compound; symmetry; system; theory; remark; result; expt.
AuGaTe2; I-42d, No. 122; [110] axis strained uniaxially by +2.4%; r2SCAN; -; "energy relative to the unstrained cell 3.165 meV/atom; uniaxial stress, positive in tension 1.387 GPa"; -
CaMo2O5; P2_1/m, No. 11; (100) plane strained biaxially by -1.5%; HSE03; -; "energy relative to the unstrained cell 4.949 meV/atom; mean in-plane stress, positive in tension -4.251 GPa"; -
Fr2MoAgBr6; Fm-3m, No. 225; -; PBEsol; -; lowest optical phonon at the zone centre (negative if imaginary) 28.93 cm⁻¹; -
VGeW; I4mm, No. 107; -; r2SCAN+rVV10; -; calculated band gap 0.00 eV; -
As3GaN4; P3m1, No. 156; -; HISS; -; volume 13.6 Å³ per atom; -
ScSe; P-6m2; -; rSCAN; -; "density of states within about 0.2 eV of the Fermi level 1.381 states/eV per atom; mean Fermi velocity 2.287 10⁵ m/s; energy relative to the P63/mmc structure 120.9 meV/atom"; -
WMoIrRu; Pmmm, No. 47; -; PBEsol; -; resistivity at 300 K 9.9 μΩ cm; -
copper indium diselenide; P-4m2, No. 115; -; r2SCAN; -; "lowest optical phonon at the zone centre (negative if imaginary) 53.05 cm⁻¹; mean lattice thermal conductivity at 300 K 7.950 W/(m K); lattice thermal conductivity across the c axis at 300 K 8.224 W/(m K); mean lattice thermal conductivity at 300 K with a single isotope of each element 8.009 W/(m K)"; CuInSe2 (I-42d): thermal conductivity = 3.7 W/(m K) (298 K)
Lu2PdAg; P4/mmm, No. 123; [110] axis strained uniaxially by +1%; WC; doubtful; "density of states within about 0.2 eV of the Fermi level 0.570 states/eV per atom; mean Fermi velocity 6.539 10⁵ m/s"; -
hcp gold; P6_3/mmc, No. 194; -; r2SCAN; -; "density 18.58 g/cm³; mean distance to the nearest neighbour 2.896 Å; lattice constant a 2.896 Å; lattice constant c 4.847 Å; mean distance from Au to its 12 nearest neighbours 2.920 Å"; "a = 2.9, c = 4.88 Å (diffraction); Au (Fm-3m): density = 19.3 g/cm³ (pure)"
Al2GeS; I-42d, No. 122; (110) plane strained biaxially by -1%; LDA; -; lowest optical phonon at the zone centre (negative if imaginary) 89.87 cm⁻¹; -
thortveitite-type indium disilicate; -; -; HSE06; -; lowest optical phonon at the zone centre (negative if imaginary) 110.1 cm⁻¹; -
cubic calcium metagermanate perovskite; -; -; PBEsol; -; highest zone-centre vibration of the computed cell 872.7 cm⁻¹; -
Cr3N; P6_322, No. 182; (0001) plane strained biaxially by -1.5%; HSE12s; -; "density of states within about 0.2 eV of the Fermi level 0.637 states/eV per atom; energy relative to the unstrained cell 8.033 meV/atom; mean in-plane stress, positive in tension -8.950 GPa"; -
Ba2ZnO2Cl2; C2/m, No. 12; -; r2SCAN; -; mean electron mass 0.47 electron masses; -
In2Ga4NP4As; P1, No. 1; (100) plane strained biaxially by +0.5%; PET-OMAD-S+D3(BJ) (machine-learned potential); -; lowest optical phonon at the zone centre (negative if imaginary) 60.25 cm⁻¹; -
Sc5Al2N7; R-3m; +0.5% biaxial strain in the (0001) plane; r2SCAN+rVV10; -; calculated smallest direct gap 1.722 eV; -
lead iodide; Cmc2_1, No. 36; -; LDA; -; volume 39.1 Å³ per atom; PbI2 (R-3m): volume = 41.84 Å³/atom (diffraction)
HfSn3SSe7; P3m1, No. 156; (0001) plane strained biaxially by -2.4%; HSE06+D3(BJ); -; calculated band gap 0.76 eV; -
dinickel boride; I4/mcm, No. 140; [001] axis strained uniaxially by +2.4%; HSE06; -; "density of states within about 0.2 eV of the Fermi level 0.360 states/eV per atom; energy relative to the unstrained cell 4.098 meV/atom; uniaxial stress, positive in tension 6.657 GPa"; -
La2O2Te; P-3m1; -; PBEsol; without LO-TO splitting; top optical phonon 380 cm⁻¹; -
BiTlF6; R-3, No. 148; (10-10) plane strained biaxially by -1.2%; r2SCAN; -; static permittivity 10.9; -
Ca3Sn2O7; Cmmm; -; AM05; -; mean electron mass 0.29 electron masses; -
Ag3ZrF7; Cm; -; LC-ωPBE; -; lowest optical phonon at the zone centre (negative if imaginary) 16.56 cm⁻¹; -
NaMgZnBO3Br2; R3, No. 146; -; PBEsol; -; "shear modulus (Hill average) 12.97 GPa; Young's modulus (Hill average) 34.55 GPa; elastic constant C11 84.58 GPa; elastic constant C12 34.84 GPa; elastic constant C13 18.84 GPa"; -
Mg2PtAg; P4/mmm, No. 123; -; PBEsol; -; "resistivity times mean free path, ρλ (in the basal plane) 9.608 10⁻¹⁶ Ω m²; resistivity times mean free path, ρλ (along c) 9.913 10⁻¹⁶ Ω m²; Poisson's ratio (Hill average) 0.363; longitudinal speed of sound in a polycrystal 3.989 km/s; transverse speed of sound in a polycrystal 1.852 km/s; elastic Debye temperature 244.6 K"; -
zinc peroxide; Pa-3, No. 205; (001) plane strained biaxially by +1%; HSE06; -; lowest optical phonon at the zone centre (negative if imaginary) 131.3 cm⁻¹; -
Cs2CdO2; I4/mmm, No. 139; -; PET-OMat-S (machine-learned potential); -; "elastic constant C44 7.90 GPa; Poisson's ratio (Hill average) 0.313; longitudinal speed of sound in a polycrystal 2.609 km/s; transverse speed of sound in a polycrystal 1.362 km/s; elastic Debye temperature 145.7 K"; -
scandium vanadate; P2/c, No. 13; [010] axis strained uniaxially by -2.4%; PBEsol; -; "lowest optical phonon at the zone centre (negative if imaginary) 140.9 cm⁻¹; mean electronic relative permittivity 6.797; long-wavelength refractive index (mean over directions) 2.607"; -
vanadium monoboride; I4_1/amd, No. 141; -; r2SCAN; -; energy of formation -0.91 eV per atom; VB (Cmcm): formation enthalpy = -138.49 kJ/mol (298 K)
Nb4AlSiN2; P-6m2; -; PBEsol; -; volume 13.5 Å³ per atom; -
CaMnBr4Cl2; C2, No. 5; -; rVV10; -; net moment 0.38 μB per atom; -